Computed values

formula	symmetry	system	theory	remark	calculated band gap [eV]	experimental value
monoclinic zirconia	P21/c	(001)-oriented surface, 8.0 Å film	DFT-PBE	-	3.91	bulk ZrO2 (P21/c): band gap 5.5 eV
Ga2AlPAs2	Cm	(010) surface, 5.9 Å film	PBEsol+D3(BJ)	-	0.35	-
FeSi	-	(001) film, about 9 Å thick, with Pd for the outermost Fe	DFT-PBEsol	doubtful: the gap is so narrow that the bands may be crossed or inverted	0.06	-
molybdenum sulfide selenide	C2/m	2D sheet, 2 layers	HSE06@PBE	-	1.65	MoSeS (Janus 1H monolayer, P3m1): optical gap 1.75 eV (monolayer, 77 K, photoluminescence)
NbTa2N3	P-62m	(10-10)-oriented surface, 13.5 Å film	DFT-PBE	-	0.00	-
Al2In10AsPSb10	P1	-	MS2	-	0.16	-
GeCSi4	P-1	(110)-oriented surface, 13.8 Å film	DFT (r2SCAN)	-	0.25	-
Bi3Pt2Sb	R-3	-	optB88-vdW	-	0.00	-
hafnium titanate	P21	-	HSE03	-	3.80	HfTiO4 (orthorhombic, Pbcn): optical gap 3.42 eV (film, annealed, indirect allowed transition, XPS Hf:Ti 0.38:0.62, optical absorption)
Rh	Fm-3m	(311) surface, 4.6 Å film	r2SCAN+rVV10	-	0.00	bulk Rh (Fm-3m): band gap 0 eV (a metal, no gap)
GaAl2As3	Imm2	-	GW (G₀W₀@PBEsol)	-	1.96	-
palladium tetrafluoride	I41md	(100)-oriented surface, 13.2 Å film	DFT-PBEsol	doubtful: the gap is so narrow that the bands may be crossed or inverted	0.02	-
CdSnAs2	R-3m	(11-20) surface, 4.0 Å film	DFT (r2SCAN)	-	1.49	bulk CdSnAs2 (chalcopyrite, I-42d): band gap 0.26 eV (0 K)
AlB3P2As2	R3m	-	hybrid DFT (HSE06)	-	0.92	-
PtSnSeS3	-	2D sheet	hybrid DFT (HSE06)	-	2.12	-
ferroelectric lithium niobate	-	(11-20)-oriented surface, 5.1 Å film	HSE06@PBE	-	5.50	bulk LiNbO3 (R3c): band gap 4.0 eV (approximate)
hawleyite (cadmium sulfide)	-	(110)-oriented surface, 6.3 Å film	HSE06@PBE	-	2.60	bulk CdS (zincblende, F-43m): band gap 2.4 eV (300 K, direct)
Ga3Sb2P	Imm2	-	DFT (r2SCAN)	-	0.51	-
orthorhombic cesium lead bromide	-	(010)-oriented surface, 4.5 Å film	DFT-PBEsol	-	3.80	-
galena (lead sulfide)	-	(001)-oriented surface, 11.8 Å film	hybrid DFT (HSE06)	-	1.74	bulk PbS (cubic, Fm-3m): band gap 0.41 eV (298 K)
ZrHfSeS5	Pm	2D sheet, 2 layers	HSE06@PBE	doubtful: the step to a band edge, which was taken from another method's bands, may not hold here	1.75	-
tantalum pentoxide	Pmmn	(010)-oriented surface, 6.6 Å film	DFT-PBE	-	1.92	bulk Ta2O5 (phase not stated): band gap 3.9 eV
periclase (magnesium oxide)	-	(001)-oriented surface, 8.4 Å film	DFT-PBE	-	3.66	bulk MgO (Fm-3m): band gap 7.7 eV (direct, optical)
K2ClBr	P4/mmm	-	HSE06@PBE	-	5.76	-
Al4Ni3	C2/m	(001)-oriented surface, 9.0 Å film	DFT-PBEsol	-	0.00	-
Al3AuLa	I4mm	-	DFT (r2SCAN)	-	0.00	band gap 0 eV (a metal, no gap)
Mg2SnSiN4	I-4	-	HSE06@PBE	-	3.22	-
Si3H	-	sheet, with Br for the outermost H	hybrid DFT (HSE06)	-	1.57	-
thortveitite-type Cd2As2O7	C2/m	(110) surface, 16.7 Å film	PBE0@PBE	-	4.17	-
Al2GaIn2P5	R3m	(11-20)-oriented surface, 6.0 Å film	HSE06+D3(BJ)	-	1.31	-
AlNa3GeSe	Ima2	-	RPBE+D3	-	0.54	-
InGa3Al4O12	R3	-	HSE06@PBE	-	5.19	-